{"compound": "RaSr2I6", "space_group": "P-31m", "method": "r2SCAN+rVV10", "density [g/cm³]": 4.30, "energy above competing phases [meV/atom]": 63, "cohesive energy [eV/atom]": 3.51}
{"compound": "AgF2", "space_group": "Cmce, No. 64", "system": "species: F2", "method": "r2SCAN", "energy given off on taking up F2 [eV per molecule]": 1.48, "mass that the first step takes up as F2 [%]": 6.5}
{"compound": "NiIrO4", "space_group": "I41md", "method": "r2SCAN+U", "density [g/cm³]": 8.63, "states at Fermi level [per eV per atom]": 0.37}
{"compound": "NaLuO2", "space_group": "P6_3/mmc, No. 194", "method": "PBE", "density [g/cm³]": 6.98, "energy above competing phases [meV/atom]": 20, "cohesive energy [eV/atom]": 5.63}
{"compound": "Li11Mn2Br2Cl13", "space_group": "Immm, No. 71", "method": "r2SCAN+U+rVV10", "largest atomic moment [μB]": 4.45, "magnetisation [T]": 0.00, "lead of parallel spins over the best other order [meV per magnetic atom]": -18.2}
{"compound": "BaYCuMnO5", "space_group": "P4/nmm, No. 129", "method": "r2SCAN", "net magnetic moment [μB per atom]": 0.33}
{"compound": "Na4Mo3S8", "space_group": "R3m", "method": "LDA", "volume [Å³ per atom]": 17.4}
{"compound": "Pt2AgAu", "space_group": "R-3m, No. 166", "method": "r2SCAN", "volume [Å³ per atom]": 16.2}
{"compound": "12R-Ba4CeMn3O12", "method": "r2SCAN", "volume [Å³ per atom]": 14.0, "expt.": "volume = 13.88 Å³/atom (diffraction)"}
{"compound": "Ca2CuZn2P3", "space_group": "P6_3/mmc, No. 194", "method": "HSE06", "calculated band gap [eV]": 0.88}
{"compound": "Y2CoBr2", "space_group": "P21/m", "method": "r2SCAN+rVV10", "density [g/cm³]": 4.85, "energy above competing phases [meV/atom]": 75, "cohesive energy [eV/atom]": 4.51, "states at Fermi level [per eV per atom]": 0.24}
{"compound": "NaPF6", "space_group": "P6_3/m, No. 176", "method": "r2SCAN", "volume [Å³ per atom]": 12.6, "expt.": "NaPF6 (Fm-3m): volume = 13.79 Å³/atom (diffraction)"}